compound & space group & case & observed & method & remark & V/N [Å³/atom] \\
\hline
orthorhombic manganese ditelluride (MnTe₂) & Cmce, No. 64 & (001) biaxial strain, ε = -0.8% & unstrained MnTe2 (Pa-3): volume = 27.89 Å³/atom (diffraction) & rev-vdW-DF2 & - & 25 \\
In3GaN3Sb & P3m1 & +0.5% uniaxial strain along [0001] & - & GFN1-xTB (tight binding) & doubtful: this method may have relaxed the cell to another structure than the given one & 17 \\
tetragonal CsAgC₂ & P4₂/mmc, No. 131 & - & - & PET-OMat-S+D3(BJ) (machine-learned potential) & - & 30 \\
monoclinic AgCuZn₄ & C2/m, No. 12 & (100) biaxial strain, ε = -3% & - & PBEsol & - & 13 \\
cubic K₃VTe₄ & I-43m, No. 217 & - & - & PBEsol & - & 36 \\
orthorhombic WMn₂B₄ & Immm, No. 71 & (010) biaxial strain, ε = +1.5% & - & PBEsol & - & 9 \\
orthorhombic Ti₁₅In₆Bi₂As & Fmmm, No. 69 & - & - & PET-MAD-S 1.6 (machine-learned potential) & - & 18 \\
rock-salt tantalum nitride & - & P = 2.5 GPa & TaN (P6/mmm) at ambient pressure: volume = 11.31 Å³/atom (diffraction) & PBEsol & - & 10 \\
tetragonal CaAgPb₂ & P4/nmm, No. 129 & - & - & HSE06 & - & 27 \\
orthorhombic IrCo₅Ag₂ & Amm2, No. 38 & -1% uniaxial deformation along [001] & - & PBEsol & - & 13 \\
rhombohedral ordered Hg₀.₅Zn₀.₅S₀.₅Se₀.₅ & R3m, No. 160 & (0001) biaxial strain, ε = -1.5% & - & PBEsol & - & 23 \\
hexagonal InB₂N₃ & P6₃/m, No. 176 & - & - & rVV10 & - & 12 \\
orthorhombic BaAgGa₂ & Cmcm, No. 63 & - & - & PBEsol & - & 24 \\
monoclinic magnesium orthosilicate (Mg₂SiO₄) & C2/m, No. 12 & - & Mg2SiO4 (Pnma): volume = 10.34 Å³/atom (diffraction) & MACE-MPA-0+D3(BJ) (machine-learned potential) & - & 9 \\
orthorhombic Hf₂TaNiSi₄ & Pmm2, No. 25 & - & - & PBEsol & - & 15 \\
Ni3Zn & I4/mmm & - & - & optB86b-vdW & - & 11 \\
cubic TiRh₇ & Fm-3m, No. 225 & (110) biaxial strain, ε = +1% & - & r2SCAN+SOC & - & 14 \\
monoclinic C₂H₈MgN₂O₄S₂ & P2₁/c, No. 14 & P = 8 GPa & C2H8MgN2O4S2 (P21/c) at ambient pressure: volume = 12.83 Å³/atom (diffraction) & r2SCAN+D3(BJ) & - & 9 \\
trigonal ordered In₀.₅Al₀.₅P₀.₅As₀.₅ & P3m1, No. 156 & +1.5% uniaxial deformation along [1-100] & - & r2SCAN & - & 24 \\
Y3Au2Ag3 & P-62m & +3% uniaxial strain along [11-20] & - & r2SCAN & - & 23 \\
rhombohedral In₃Se₄ & R-3m, No. 166 & - & - & HSE06+D3(BJ) & - & 24 \\
orthorhombic Ta₆W₅Co & Immm, No. 71 & - & - & HSE06 & - & 16 \\
hexagonal GdHgGa & P6₃/mmc, No. 194 & -1% uniaxial deformation along [1-100] & - & PBEsol & - & 22 \\
IrCo2CuGa4 & R-3m & - & - & HSE06 & doubtful: a missing or small moment may come from starting with too little spin, or none & 13 \\
trigonal WZrS₂Se₂ & P3m1, No. 156 & - & - & rev-vdW-DF2 & - & 21 \\
CaPbSeS & P4mm & - & - & r2SCAN & - & 27 \\
monoclinic NbSn₂S₃Te₂Se & Cm, No. 8 & - & - & rVV10 & - & 28 \\
tetragonal sodium lanthanum titanate (NaLaTi₂O₆) & P4/mmm, No. 123 & (100) biaxial strain, ε = -2% & - & PET-OMAD-S (machine-learned potential) & - & 11 \\
cubic LiIn₃ & Pm-3m, No. 221 & - & - & PBEsol & - & 22 \\
C2I6Se & P21/m & at 3 GPa & - & r2SCAN+D3(BJ) & - & 31 \\
monoclinic TiCo₅ & Cm, No. 8 & (010) biaxial strain, ε = +0.75% & - & PBEsol & - & 11 \\
rhombohedral sulfur & - & P = 2 GPa & S (R-3) at ambient pressure: volume = 23.56 Å³/atom (183 K, diffraction) & rev-vdW-DF2 & - & 20 \\